## orthorhombic B3PS3 [#20]
r2SCAN meta-GGA results
average volume per atom: 13 Å³ per atom

## monoclinic MnScCl6 [#5]
r2SCAN+U results
average volume per atom: 26 Å³ per atom

## monoclinic CuNi2O3 [#15]
r2SCAN+U results
average volume per atom: 9 Å³ per atom

## tetragonal Gd2Ir5SnB2 [#127]
r2SCAN meta-GGA results
average volume per atom: 15 Å³ per atom

## Na2ReN3 [Cmc21]
r2SCAN meta-GGA results
average volume per atom: 16 Å³ per atom

## orthorhombic chromium antimonate [#65]
r2SCAN+rVV10 results
average volume per atom: 11 Å³ per atom

## monoclinic perovskite bismuth manganite [#15]
DFT (PBE) results
average volume per atom: 12 Å³ per atom

## triclinic AgVF7 [#2]
r2SCAN+U results
average volume per atom: 14 Å³ per atom

## Hf3WOs4 [I4/mmm]
r2SCAN meta-GGA results
average volume per atom: 16 Å³ per atom

## monoclinic Mn3Al2Si4 [#5]
r2SCAN meta-GGA results
average volume per atom: 12 Å³ per atom

## monoclinic Tl2TiBr6 [#14]
r2SCAN+rVV10 results
average volume per atom: 30 Å³ per atom

## tetragonal Gd2RhPd3Sn2 [#115]
DFT (PBE) results
average volume per atom: 20 Å³ per atom

## orthorhombic RbLiAu4 [#65]
r2SCAN meta-GGA results
average volume per atom: 21 Å³ per atom

## Li3BrCl2 [P-3m1]
HSE06 hybrid DFT results
average volume per atom: 18 Å³ per atom

## monoclinic Na2(HF2)F2 [#10]
r2SCAN+rVV10 results
average volume per atom: 13 Å³ per atom

## monoclinic lithium nickelate [#15]
r2SCAN meta-GGA results
average volume per atom: 8 Å³ per atom

## orthorhombic germanium monotelluride [#62]
optB88-vdW results
average volume per atom: 28 Å³ per atom
experiment: GeTe (Fm-3m): volume = 27.27 Å³/atom (diffraction)

## tetragonal Ti2TaSn [#131]
DFT (PBE) results
average volume per atom: 18 Å³ per atom

## rhombohedral NiMn4O8 [#166]
r2SCAN+rVV10 results
average volume per atom: 11 Å³ per atom

## tetragonal MgZnO2 [#141]
DFT (PBE) results
average volume per atom: 10 Å³ per atom

## rhombohedral silver orthoarsenate [#161]
HSE06 hybrid DFT results
average volume per atom: 15 Å³ per atom
experiment: Ag3AsO4 (P-43n): volume = 14.31 Å³/atom (diffraction)

## C15 CaPd2 [Fd-3m]
r2SCAN meta-GGA results
average volume per atom: 19 Å³ per atom

## CsC7P [C2/m]
r2SCAN+rVV10 results
average volume per atom: 15 Å³ per atom

## LiHgMoO4 [P-1]
r2SCAN meta-GGA results
average volume per atom: 15 Å³ per atom

## Ir2HfGe [P63/mmc]
DFT (PBE) results
average volume per atom: 17 Å³ per atom

## rhombohedral Cs2Ag3TlP2 [#160]
r2SCAN+rVV10 results
average volume per atom: 28 Å³ per atom

## tetragonal nickel(II) tungstate [#84]
DFT (PBE) results
average volume per atom: 23 Å³ per atom
experiment: NiWO4 (P2/c): volume = 10.65 Å³/atom (diffraction)

## TlCu2PdO4 [I4/mmm]
HSE06+D3 results
average volume per atom: 13 Å³ per atom

## orthorhombic BaMg2Ag [#63]
DFT (PBE) results
average volume per atom: 30 Å³ per atom

## monoclinic Na2SnGe2O7 [#15]
r2SCAN meta-GGA results
average volume per atom: 12 Å³ per atom

## monoclinic lithium iron(III) pyrophosphate [#5]
r2SCAN+U results
average volume per atom: 11 Å³ per atom
experiment: LiFeP2O7 (P21): volume = 11.51 Å³/atom (diffraction)

## Ba2Sr2Nb2O9 [C2/c]
r2SCANh results
average volume per atom: 15 Å³ per atom